Simulation summary

AlHfCN (R3m, #160) by GGA-PBEsol -> density of states within about 0.2 eV of the Fermi level 0.051 states/eV per atom, shear modulus (Hill average) 109.9 GPa, Young's modulus (Hill average) 284.4 GPa, elastic constant C11 474.7 GPa, elastic constant C12 130.2 GPa, elastic constant C13 96.22 GPa
CdPb (P4/mmm, #123) by r²SCAN (remark: doubtful: the cell and its end members may not have kept one structure) -> energy of mixing from Pb and Cd in the Fm-3m structure 61.58 meV/atom
B3 BeS by GGA-PBEsol -> bulk modulus 98 GPa; vs experimental value: bulk modulus = 105 GPa
ordered Ga0.5Al0.5P (P-4m2, #115) by PBE+D3(BJ) -> volume 20.3 Å³ per atom
Li3Zn2 (R-3m) by RPBE (remark: doubtful: it includes the strain energy of another functional's geometry) -> formation energy -0.14 eV per atom
O3-NaTiO2 (R-3m, #166) by LDA -> volume 10.0 Å³ per atom
InBN2 (P-4m2, #115) by GGA-PBEsol -> hole mass (harmonic mean over directions) 0.294 m_e, shear modulus (Hill average) 113.6 GPa, Young's modulus (Hill average) 290.6 GPa, elastic constant C11 397.7 GPa, elastic constant C12 73.37 GPa
2H-SiC (P63mc, #186), initial structure: wurtzite by GGA-PBEsol -> volume 10.4 Å³ per atom; vs experimental value: volume = 10.34 Å³/atom (diffraction)